1. Ni14RhGe [No. 38]: r²SCAN Rh magnetic moment 0.44 μB
2. BaLa2MgRu [P4/mmm]: r²SCAN mean atoms-in-molecules (AIM) charge on Ba 0.68 e, mean atoms-in-molecules (AIM) charge on La 0.70 e, mean atoms-in-molecules (AIM) charge on Mg 0.85 e, mean atoms-in-molecules (AIM) charge on Ru -2.88 e
3. Na3HfF7 [Cm]: r2SCAN shifted to the HSE06 gap absorption threshold for vertical transitions at α = 1 μm⁻¹ 9.02 eV, calculated onset energy in excess of the band gap E_g 0.50 eV, absorption threshold for vertical transitions at α = 10 μm⁻¹ 9.49 eV, α_dir(589 nm) 0.00 per μm, ideal solar cell efficiency for a 0.5 μm thick absorber with direct absorption only 0.0 %
4. LaCu2Zn10 [No. 69]: r²SCAN average volume per atom 15.3 Å3/atom
5. Er2Cu2O5 [Pna21]: r²SCAN separation of the two highest valence bands in the VBM spin channel 0.00 eV
6. Pt3Bi2 [No. 72]: r²SCAN average volume per atom 20.8 Å3/atom
7. Ba2ZnSbP [No. 11]: r2SCAN+rVV10 barium 5p occupation number per atom 6.0, DOS-weighted average of E − E_VBM over occupied Ba 5p states -13.41 eV, zinc 3d occupation number per atom 10, DOS-weighted average of E − E_VBM over occupied Zn 3d states -7.24 eV, antimony 5s occupation number per atom 1.8, DOS-weighted average of E − E_VBM over occupied Sb 5s states -8.79 eV
8. ordered ZrVSn0.5Si0.5 [No. 99]: r²SCAN average Bader volume of Zr 16.3 Å3, average Bader volume of V 13.3 Å3, average Bader volume of Sn 27.0 Å3, average Bader volume of Si 22.6 Å3
9. CsNiI3 [No. 194]: r2SCAN+U+rVV10 mean atoms-in-molecules (AIM) charge on Cs 0.84 e, mean atoms-in-molecules (AIM) charge on Ni 0.81 e, mean atoms-in-molecules (AIM) charge on I -0.55 e
10. C12H14N4O2 [No. 14]: r2SCAN+rVV10 m_e* 3.80 mₑ
11. Ag2HfAs2O6 [No. 12]: r²SCAN elastic modulus c44 35.6 GPa, elastic modulus c55 13.1 GPa, elastic modulus c66 21.9 GPa, elastic modulus c15 6.4 GPa, elastic modulus c25 7.1 GPa, elastic modulus c35 25.1 GPa
12. CaScAgSn [No. 216]: r²SCAN plasma frequency ω_p 3.49 eV, r.m.s. Fermi speed 4.50 ×10⁵ m/s, product of resistivity and mean free path 20.0 ×10⁻¹⁶ Ω m²
13. MgZrAu2Ga2 [No. 187]: r²SCAN (ρλ)_max (worst transport axis) 20.9 ×10⁻¹⁶ Ω m²
14. MnFeIrGe [Pmn21]: r²SCAN germanium 4s occupation number per atom 1.4, DOS-weighted average of E − E_F over occupied Ge 4s states -10.35 eV, germanium 4p occupation number per atom 3.2, DOS-weighted average of E − E_F over occupied Ge 4p states -5.00 eV
15. Ca3Zn3Al8 [No. 71]: r²SCAN absorption cross section per unit volume of a small sphere in water from 400 to 700 nm 10 μm²/μm³, absorption cross section per unit volume of a small sphere in water from 700 to 1350 nm 4.4 μm²/μm³
16. WRh3Pt [No. 2]: r²SCAN intensity reflection coefficient at 450 nm 68 %, intensity reflection coefficient at 550 nm 70 %, intensity reflection coefficient at 633 nm 70 %, intensity reflection coefficient at 650 nm 70 %
17. SmNi2P2 [No. 139]: r²SCAN G-modulus 91.1 GPa, elastic modulus 227 GPa, Poisson's ratio 0.25, D_calc 7.62 g cm⁻³, bulk modulus B 149 GPa, universal anisotropy index A^U 0.30
18. KNa3Cu2P2 [Pm]: HSE06 calculated E_g (direct) 1.83 eV, calculated SOC-corrected band gap 1.32 eV
19. MgZnGa2 [Pnma]: r²SCAN (remark: metallic, and in good metals electrons carry most of the heat) Wiedemann–Franz estimate of κ_e at T = 300 K 42 W/m·K, B/G ratio 2.43, speed of sound (longitudinal) 4.32 km s⁻¹, transverse speed of sound 2.23 km s⁻¹, average elastic wave velocity v_m 2.49 km s⁻¹, T_Debye 287 K, amorphous limit of the lattice thermal conductivity 0.73 W/m·K
20. C4H12Cl9NW3 [No. 164]: r2SCAN+rVV10 formation energy -0.57 eV per atom
21. Sc3HfBi4 [No. 65]: r2SCAN+rVV10 intensity reflection coefficient at 450 nm 45 %, intensity reflection coefficient at 550 nm 47 %, intensity reflection coefficient at 633 nm 46 %, intensity reflection coefficient at 650 nm 45 %
22. C16H11Cl2CuN3O2 [P-1]: r2SCAN+rVV10 formation energy -0.15 eV per atom
23. copper germanate [No. 14]: HSE06 calculated band gap E_g 3.37 eV [measured: CuGeO3 (Pmma): optical gap 3.5 eV (roughly, at an unstated temperature, from the absorption edge)]
24. NaInGe2Cl8 [P-1]: r2SCAN+rVV10 shifted to the HSE06 gap absorption threshold for vertical transitions at α = 1 μm⁻¹ 3.79 eV, calculated onset energy in excess of the band gap E_g 0.04 eV, absorption threshold for vertical transitions at α = 10 μm⁻¹ 3.92 eV, α_dir(589 nm) 0.00 per μm, ideal solar cell efficiency for a 0.5 μm thick absorber with direct absorption only 0.3 %